According to N12, silicon substituting for germanium (10-fold site) in ZrTi6Ge4 in C2/m (1/12 substitution) has a mean density of states in a window of roughly ±0.4 eV centred on EF of 1.015 states/eV per atom.

At the rev-vdW-DF2 level, tantalum substituting for copper in L12 AuCu3 (1/24 substitution) (remark: doubtful: it includes the strain energy of another functional's geometry) shows a substitution energy E_sub of 0.81 eV.

At the HSE06 level, zinc substituting for gallium in Mo3GaSe3 in P6_3/m (1/4 substitution) shows a calculated energy of the lowest unoccupied state relative to the highest occupied state of 0.000 eV.

According to EAM (force field), CoCu2Pd6 in Immm has an incompressibility of 180 GPa.

According to rev-vdW-DF2, Ge4Zn2O4BrCl3 in P1 has a ΔH_mix relative to Ge2ZnO2Cl2 (C2/m) and Ge2ZnO2Br2 (C2/m) of 1.118 meV per atom.

According to HSE06+D3(BJ), ordered SnSe1.5Te0.5 in Pm has a calculated largest Eg near the Fermi energy of 0.419 eV and a calculated energy of the lowest unoccupied state relative to the highest occupied state of 0.419 eV.

In experiments on CaIn2S4 (Fd-3m), the volume is 22.33 Å³/atom (diffraction). At the PET-MAD-S 1.6+D3(BJ) (machine-learned potential) level, CaIn2S4 in I422 shows a cell volume per atom of 24.0 Å³ per atom.

At the PBEsol level, selenium substituting for sulfur (site 2 of 10) in AgZn3InS5 in P1 (1/20 substitution) shows a substitution energy E_sub of 0.33 eV.

At the mBEEF level, the (100) face of W2NiP3 in C2/m (t_film = 18.2 Å) (remark: doubtful: it includes the strain energy of another functional's geometry) shows a γ_surf of 1.92 J/m2.

Measurements on bulk Sc2S3 (Fddd) find a band gap of 2.8 eV. According to r2SCAN+D3(BJ), the (010) face of Sc2S3 in C2/c (t_film = 16.3 Å) has a calculated smallest valence-to-conduction band gap at the same k-point of 1.538 eV.

According to PBEsol+DMFT, WMnRh6 in P4/mmm has a maximum long-time d-shell magnetic moment in the paramagnetic phase of 3.753 μ_B and a largest equal-time local magnetic moment of any d shell of 3.896 μ_B.

According to BEEF-vdW, a neutral Ti vacancy in a sheet of ZrTi2Sn2Se10 (30-atom cell) (remark: doubtful) has an electron work function of 5.97 eV.

According to r2SCAN-L, Sc8MgZn3Ga4 in Pm-3m has a mean density of states in a window of roughly ±0.4 eV centred on EF of 0.644 states/eV per atom.

According to PET-OMAD-S (machine-learned potential), Zr4AuGaN2 in P-6m2 has an elastic constant C44 of 71.55 GPa, a VRH Poisson's ratio of 0.299, a longitudinal wave speed cL in a polycrystal of 5.258 km/s, a transverse acoustic velocity vT in polycrystalline form of 2.814 km/s and a θD from elastic constants of 372.5 K.

According to PBEsol, niobium substituting for tantalum in TaFe in Pm-3m (1/16 substitution) has a mean density of states in a window of roughly ±0.4 eV centred on EF of 0.828 states/eV per atom, a spin polarization P close to the Fermi level of 56.05 %, a total spin magnetic moment of the cell of 14.26 μ_B and a maximum site-projected spin moment of 1.118 μ_B.

According to r2SCAN, carbon substituting for boron in Mg2BeRh5B2 in P4/mbm (1/8 substitution) (remark: doubtful: it includes the strain energy of another functional's geometry) has a substitution energy E_sub of 1.77 eV.

According to MACE-MPA-0 (machine-learned potential), a neutral iridium-on-gallium antisite (site 1 of 2) in ordered IrGa0.75Al0.25 in P4/mmm (pure-element reservoirs, 32-atom supercell) has an energy of formation of 2.10 eV.

At the r2SCAN level, manganese substituting for scandium in wolframite-type ScNbO4 (1/4 substitution) shows a total spin magnetic moment of the cell of 4 μ_B and a maximum site-projected spin moment of 3.455 μ_B.

At the r2SCAN level, a neutral Zn vacancy in HfTiZn2 in Fm-3m (32-atom cell) shows a mean density of states in a window of roughly ±0.4 eV centred on EF of 0.682 states/eV per atom.

At the r2SCAN level, aluminum substituting for silicon (site 4 of 5) in ordered WGe0.25Si1.75 in P4mm (1/28 substitution) shows a cell parameter a of 4.561 Å, a c-axis lattice parameter of 7.879 Å, an average distance from the impurity site to the 10 nearest atoms of 2.659 Å and an atomic volume change ΔΩ/Ω0 of 0.282 %.

According to PBEsol, CdC2N2S2 in C2/c has a cell volume per atom of 18.6 Å³ per atom.

According to HSE06, Cd2Hg2SSe3 in P3m1 has a calculated band gap of 0.60 eV.

According to WC, a neutral missing oxygen atom (site 4 of 5) in YAgW2O8 in C2/m (pure-element reservoirs, 24-atom supercell) (remark: doubtful: it includes the strain energy of another functional's geometry) has an energy of formation of 5.65 eV.

At the HISS level, a neutral oxygen interstitial defect in Ti3S5Te in P3m1 (supercell size: 36 atoms) shows a mean density of states in a window of roughly ±0.4 eV centred on EF of 0.194 states/eV per atom.

At the HSE03 level, a neutral missing antimony atom (site 5 of 6) in InAl5Sb6 in Pm (supercell size: 24 atoms) (remark: doubtful) shows a total spin magnetic moment of the cell of 0.000 μ_B and a maximum site-projected spin moment of 0.000 μ_B.

According to HSE06, the (110) surface of FrInO2 in I-42d (11.2 Å film) has a calculated smallest valence-to-conduction band gap at the same k-point of 2.771 eV.

According to r2SCAN, aluminum substituting for gallium in Ag2GaBSe4 in I-4 (1/4 substitution) has a cell parameter a of 5.879 Å, a c-axis lattice parameter of 10.15 Å, an average distance from the impurity site to the 4 nearest atoms of 2.404 Å and an atomic volume change ΔΩ/Ω0 of -0.140 %.

At the r2SCAN+D3(BJ) level, Rb3IrO4 in I4/mmm shows a maximum site-projected spin moment of 0.781 μ_B.

According to LDA, a neutral missing chromium atom (8-fold site) in Mo4Cr5 in I4/mmm (supercell size: 27 atoms) has a mean density of states in a window of roughly ±0.4 eV centred on EF of 0.800 states/eV per atom.

According to HSE12s, a neutral hydrogen interstitial defect in ScCu9In2 in C2/m (supercell size: 36 atoms) has a mean density of states in a window of roughly ±0.4 eV centred on EF of 0.362 states/eV per atom.

At the DD-r2SCANH level, selenium substituting for vanadium in MgV2O6 in C2/m (1/6 substitution) shows a calculated energy of the lowest unoccupied state relative to the highest occupied state of 2.603 eV, a total spin magnetic moment of the cell of 1 μ_B and a maximum site-projected spin moment of 0.145 μ_B.

At the AM05 level, a neutral missing lanthanum atom in BaLaAl2O6 in Fm-3m (pure-element reservoirs, 40-atom supercell) (remark: doubtful: it includes the strain energy of another functional's geometry) shows an energy of formation of 12.12 eV.